DFT results

As measured, CsDyZnTe3 (Cmcm) has a band gap of 2.12 eV (orthorhombic, approximate). B3LYP gives CsDyZnTe3 (space group Cmcm, #63) (structure from r2SCAN with the rVV10 vdW correction) (remark: 4f levels left out) a computed electronic band gap of 2.50 eV.

BLYP gives BaLa2In2S7 (space group Pbam, #55) a computed electronic band gap of 1.30 eV.

As measured, Ga4SnSe7 (Pc) has a band gap of 2.55 eV. G₀W₀@HSE06 gives Ga4SnSe7 (space group Pc) (on the r2SCAN+rVV10 structure) a computed electronic band gap of 3.17 eV.

In the lab, CuGaSe2 (I-42d) shows a band gap of 1.68 eV (bulk). r2SCANh predicts that chalcopyrite CuGaSe2 (space group I-42d, #122) has a computed electronic band gap of 1.27 eV.

In experiments on CaI2 (P-3m1), the band gap is 6.0 eV. GLLB-SC gives CaI2 (space group P-3m1) (on the r2SCAN+rVV10 structure) a computed electronic band gap of 5.98 eV.

When TlInTe2 (I4/mcm) is measured, the band gap is 0.86 eV (indirect). mBJ predicts that TlSe-type TlInTe2 (structure from r2SCAN with the rVV10 vdW correction) has a computed electronic band gap of 0.79 eV.

When B4C (R-3m) is measured, the band gap is 2.1 eV (rhombohedral, 298 K, listed as direct). G₀W₀@r2SCAN predicts that rhombohedral B4C (space group R-3m, #166) (r²SCAN-relaxed geometry) has a computed electronic band gap of 2.64 eV.

Experimentally, CrCl3 (C2/m) has an optical gap of 3.1 eV (monoclinic layered, optical transmission). hybrid DFT (HSE06) gives monoclinic CrCl3 (r2SCAN+U+rVV10 relaxed structure) a computed electronic band gap of 3.86 eV.

In the lab, BiSBr (Pnma) shows an optical gap of 1.96 eV (optical absorption). HSE06, corrected for spin-orbit coupling gives demicheleite-(Br) (BiSBr) (space group Pnma) a computed electronic band gap of 1.89 eV.

r2SCAN0 predicts that Cs2Hg3I8 (space group Cm) has a computed electronic band gap of 3.66 eV.

Measurements on RbI (Fm-3m) find a band gap of 6.2 eV (at an uncertain temperature). G₀W₀@HSE06 gives rock-salt RbI (space group Fm-3m) (on the r2SCAN+rVV10 structure) a computed electronic band gap of 6.63 eV.

When CdTeO3 (phase not stated) is measured, the band gap is 3.9 eV (direct). B3LYP gives β-CdTeO3 (r²SCAN-relaxed geometry) a computed electronic band gap of 4.24 eV.

Experimentally, Pb7Bi4Se13 (C2/m) has a band gap of 0.29 eV (monoclinic). hybrid DFT (HSE06) predicts that Pb7Bi4Se13 (space group C2/m, #12) has a computed electronic band gap of 1.05 eV.

In experiments on OsP2 (Pnnm), the band gap is 1.2 eV (powder, 300 K, optical reflectance). HISS gives marcasite-type OsP2 (space group Pnnm, #58) (r²SCAN-relaxed geometry) a computed electronic band gap of 1.70 eV.

DFT (LDA) predicts that Li2SiO3 (space group Cmc21) has a computed electronic band gap of 5.45 eV.

When Li2In2GeSe6 (Cc) is measured, the band gap is 2.3 eV. DFT-PBEsol gives Li2In2GeSe6 (space group Cc, #9) a computed electronic band gap of 1.17 eV.

r2SCANh predicts that CaMg2Bi2 (space group P-3m1, #164) has a computed electronic band gap of 1.48 eV.

In the lab, Cu2CdGeS4 (Pmn21) shows a band gap of 2.05 eV (orthorhombic). r2SCAN0 gives wurtzite-stannite Cu2CdGeS4 a computed electronic band gap of 2.71 eV.

Experiment gives K4Ge(P2S6)2 (monoclinic) a band gap of 3.0 eV (single crystal). r2SCANh predicts that K4Ge(P2S6)2 (space group C2/c, #15) has a computed electronic band gap of 3.24 eV.

Experimentally, CsVO3 (Pbcm) has a band gap of 3.1 eV (powder, 295 K, diffuse reflectance). r2SCAN+D3 gives CsVO3 (space group Pbcm, #57) a computed electronic band gap of 3.49 eV.

Measurements on MnPS3 (C2/m) find an optical gap of 2.94 eV (with localised transitions between d levels at lower energies, at 5 K). BLYP gives MnPS3 (space group C2/m, #12) (remark: it relaxed far from the starting structure) a computed electronic band gap of 1.37 eV.

Experimentally, NaSbS2 (C2/c) has an optical gap of 1.73 eV (at room temperature, by diffuse reflectance, on a powder). MS2 gives monoclinic NaSbS2 (space group C2/c) a computed electronic band gap of 0.96 eV.

In experiments on Bi12GeO20 (I23), the band gap is 3.25 eV (photoconductivity). r2SCAN0 predicts that Bi12GeO20 (space group I23, #197) (r²SCAN-relaxed geometry) has a computed electronic band gap of 4.62 eV.

In the lab, NaBr (Fm-3m) shows a band gap of 7.5 eV (rock-salt, approximate). vdW-DF2 predicts that B1 NaBr has a computed electronic band gap of 3.84 eV.